First-principles data

When C1 N2 Zr3 [Immm] (under uniaxial strain of +1% in the [001] direction) is calculated with CHGNet 0.3.0 (machine-learned potential), the volume per atom is 12.6 A^3/atom. We ran Stillinger-Weber (force field) on Hg1 S3 Se1 Zn3 [P3m1] (under uniaxial strain of +1% in the [1-100] direction) and found that its volume per atom is 22.0 A^3/atom. When Cd2SeTe [R3m] (-3% biaxial strain in the (0001) plane) is calculated with PET-OMat-S (machine-learned potential), the volume per atom is 31.9 A^3/atom. When stannite-type copper zinc germanium selenide (biaxial ε∥ = +2%, (001) plane) is calculated with MACE-MPA-0 (machine-learned potential), the volume per atom is 22.9 A^3/atom. Measurements on unstrained Cu2ZnGeSe4 (I-42m) find a volume of 21.73 Å³/atom (diffraction).